1. LiSb3O4Cl2 in Amm2: r2SCAN+rVV10 volume 16 Å^3/atom
2. hexagonal Co₃ScSiC in P6/mmm: r²SCAN volume 11 Å^3/atom
3. Li2SrCl4 in I-4: r²SCAN volume 23 Å^3/atom
4. rock-salt SrTe: r²SCAN volume 38 Å^3/atom
5. antiperovskite Y3TlC in Pm-3m: r²SCAN volume 24 Å^3/atom
6. orthorhombic RbGe₃As₃ in Pnma: r2SCAN+rVV10 volume 26 Å^3/atom
7. tetragonal CoFe₂B₂ in P4/mbm: r²SCAN volume 9 Å^3/atom
8. monoclinic V₃Si₂O₈ in P2₁/c: r²SCAN volume 11 Å^3/atom
9. K2PbF4 in P21/c: r²SCAN volume 20 Å^3/atom
10. monoclinic Hf₈C₃N₄ in C2/m: r²SCAN volume 13 Å^3/atom
11. hexagonal Fe₃Yb₂O₇ in P6₃/mmc: r²SCAN volume 12 Å^3/atom
12. tetragonal CrOF₃ in P4₁: r2SCAN+U volume 12 Å^3/atom
13. Sc3MgC4 in Immm: r²SCAN volume 12 Å^3/atom
14. cubic Co₂₀V₃B₆ in Fm3̄m: r²SCAN volume 10 Å^3/atom
15. Tb3Rh7Si4 in C2/m: r²SCAN volume 16 Å^3/atom
16. YAg3P2S8 in C2/c: HSE06 volume 23 Å^3/atom
17. Ba2YbTaO6 in Fm-3m: r²SCAN volume 15 Å^3/atom [experiment: volume = 14.77 Å³/atom (diffraction)]
18. V5B6 in Cmmm: r²SCAN volume 9 Å^3/atom
19. chalcopyrite-type BeSiP₂: LAK volume 17 Å^3/atom
20. ilmenite-type KSbO₃: r²SCAN volume 15 Å^3/atom [experiment: volume = 15.11 Å³/atom (diffraction)]
21. tetragonal Ag₄KF₅ in I4/m: r2SCAN+rVV10 volume 15 Å^3/atom
22. cubic Ir₂Ca₂O₇ in Fd3̄m: r²SCAN volume 12 Å^3/atom
23. orthorhombic MgLi₂SiS₄ in Pmn2₁: HSE06 volume 20 Å^3/atom
24. monoclinic Sn₂MnLu₂ in C2/m: r²SCAN volume 24 Å^3/atom
25. orthorhombic NiNdGe₃ in Cmmm: r2SCAN+rVV10 volume 18 Å^3/atom
26. 19H-SiC in P3m1: r²SCAN volume 10 Å^3/atom [experiment: volume = 10.34 Å³/atom (diffraction)]
27. Y3GeN2 in P63/mmc: r2SCAN+rVV10 volume 18 Å^3/atom
28. Cs3ScF6 in P4/mnc: r2SCAN+rVV10 volume 21 Å^3/atom
29. L10 FePt in P4/mmm: r²SCAN volume 14 Å^3/atom [experiment: volume = 13.80 Å³/atom (diffraction)]
30. trigonal VTaC in P3m1: PBEsol volume 12 Å^3/atom
31. tetragonal FeMnCaGe₂ in I4̄m2: r²SCAN volume 18 Å^3/atom
32. Na4Mn2O5 in Fddd: r²SCAN volume 12 Å^3/atom [experiment: volume = 12.05 Å³/atom (diffraction)]